Calculated properties

compound	space group	system	method	remark	result	lab value
monoclinic CuLi₂TeS₃I	Cm	+2% biaxial (010) strain at constant perpendicular cell length	PET-OMat-S (machine-learned potential)	-	strain energy 3.502 meV per atom; half-trace of the in-plane stress tensor (compression negative) 1.093 GPa	-
MgZnO2	Pmmn	-1% biaxial strain in the (010) plane	GLLB-SC	-	calculated lowest direct bandgap 5.083 eV	MgZnO2 (alloy, P63mc): band gap 4.5 eV (film)
rutile germanium(IV) oxide	P4₂/mnm	+1.5% uniaxial deformation along [110]	HSE06+D3(BJ)	-	calculated bandgap 2.99 eV	unstrained GeO2 (rutile, P42/mnm): band gap 4.68 eV (10 K, optical absorption)
rhombohedral GaInSc₂Se₆	R3	-1% isotropic strain within the (0001) plane	PBEsol	-	atomic volume 23.3 Å³ per atom	-
tetragonal Li₂NaKSe₂	P4mm	-2% isotropic strain within the (001) plane	PBE+D3(BJ)	-	calculated bandgap 2.37 eV	-
cubic scandium(III) nitride	-	shear strain of +1.12% between the [110] and [001] directions	PET-OMat-S (machine-learned potential)	-	lowest optical-branch frequency at the BZ center (negative for an imaginary mode) 275.9 cm⁻¹	-
tetragonal WZrO₅	I4mm	same cell size and shape as TiWO₅	PBEsol	-	calculated bandgap 1.45 eV	-
Zn2SnGeO6	R3	-	MACE-MPA-0 (machine-learned potential)	-	GH 82.39 GPa; Hill-averaged Young's modulus 215.1 GPa; elastic tensor component C11 323.1 GPa; elastic tensor component C12 144.9 GPa; elastic tensor component C13 116.0 GPa; elastic tensor component C33 269.8 GPa	-
hexagonal CuAl	P-6m2	+1% uniaxial deformation along [1-100]	PBEsol	-	strain averaged over the two transverse directions -0.352 %	-
hexagonal NbYSe₄	P-6m2	-	optB88-vdW	-	atomic volume 25.5 Å³ per atom	-
monoclinic VTaO₄	P2/m	-	PBE	not the ground state	⟨dNN⟩ (Ta site, 6-fold coordination) 2.001 angstrom	-
monoclinic ordered Ga₀.₇₅Al₀.₂₅N	Pm	-3% isotropic strain within the (001) plane	PET-OMAD-S (machine-learned potential)	-	atomic volume 10.7 Å³ per atom	-
monoclinic ordered YCl₁.₅Br₁.₅	Pm	-	PBE	doubtful	electron band mass 1.64 m_e	-
orthorhombic Fe₄KCsAs₄	Cmmm	-0.75% uniaxial deformation along [100]	PBE	-	longest Fe–neighbour distance in the first coordination sphere 2.343 angstrom; strain averaged over the two transverse directions 0.200 %	-
La2AuAgAl6	P4mm	-1% uniaxial strain along [010]	PET-OMAD-S (machine-learned potential)	-	atomic volume 20.3 Å³ per atom	-
thortveitite-type indium pyrosilicate	-	-	LDA	-	formation energy -2.55 eV atom⁻¹	-
Na2Cd3Te4	P-43m	-	PBE0	-	calculated lowest direct bandgap 2.617 eV	-
Al3PAs2	I-4m2	-	PBE	-	εs 11.2	-
rhombohedral AgLiF₂	R-3m	-3% uniaxial deformation along [1-100]	PBE	-	electron band mass 1.05 m_e	-
hexagonal VCrS₄	P-6m2	+1.5% isotropic strain within the (0001) plane	PBE+D3(BJ)	-	magnetic moment 0.12 μB per atom	-
rock salt cadmium(II) telluride	Fm-3m	-	rev-vdW-DF2	-	D(EF) 0.534 states/eV per atom; average Fermi velocity 4.973 10⁵ m/s; GH 20.78 GPa; Hill-averaged Young's modulus 54.53 GPa; elastic tensor component C11 92.10 GPa; elastic tensor component C12 26.55 GPa	CdTe (F-43m): shear modulus 14.2 GPa, Young's modulus 37.3 GPa
monoclinic WNbS₄	Cm	-	r2SCAN+rVV10	-	density of states within about 0.2 eV of the Fermi energy 0.416 states/eV per atom	-
2H-barium manganese trioxide	P6₃/mmc	-	rSCAN	not the ground state; doubtful: it includes the strain energy of another functional's geometry	formation energy -2.58 eV atom⁻¹	-
Hf2ZrMoN4	P3m1	at 2.5 GPa	PBEsol	-	density of states within about 0.2 eV of the Fermi energy 0.395 states/eV per atom	-
hexagonal TaLiNCl	P-6m2	-	revPBE	-	density of states within about 0.2 eV of the Fermi energy 0.524 states/eV per atom	-
trigonal ordered Ge₀.₁₂₅Si₀.₈₇₅C	P3m1	-0.75% uniaxial deformation along [0001]	HSE06@PBE	-	calculated lowest direct bandgap 4.319 eV	-
trigonal PbSbAsO₆	P312	+2% isotropic strain within the (0001) plane	PBE	-	lowest optical-branch frequency at the BZ center (negative for an imaginary mode) 70.52 cm⁻¹; one-third of the trace of the high-frequency dielectric tensor 4.697; direction-averaged n(0) 2.167; refractive index difference ne − no -0.080	-
orthorhombic FeInNP	Pmm2	+1.5% isotropic strain within the (001) plane	PBEsol	-	longest Fe–neighbour distance in the first coordination sphere 1.851 angstrom; strain perpendicular to the (001) plane -1.729 %	-
10H-ZnS	P63mc	-3% uniaxial strain along [1-100]	PBE	-	electron band mass 0.18 m_e	unstrained ZnS (phase not stated): electron mass 0.28 m_e (300 K)
diamond (carbon)	-	under uniaxial strain of -3% in the [001] direction, other dimensions fixed	PBE	without LO-TO splitting	highest Γ-point phonon frequency 1345 cm⁻¹	unstrained C (diamond, Fd-3m): highest zone-centre phonon 1332.3 cm⁻¹ (triply degenerate, only first-order mode, Raman)
B1 sodium iodide	-	-	PBE	-	hole conductivity effective mass (directional harmonic mean) 0.840 m_e	-
monoclinic ZrHfGe₂O₈	C2/m	+1.5% uniaxial deformation along [010]	MACE-MPA-0 (machine-learned potential)	-	strain energy 2.188 meV per atom; uniaxial normal stress (compression negative) 4.063 GPa	-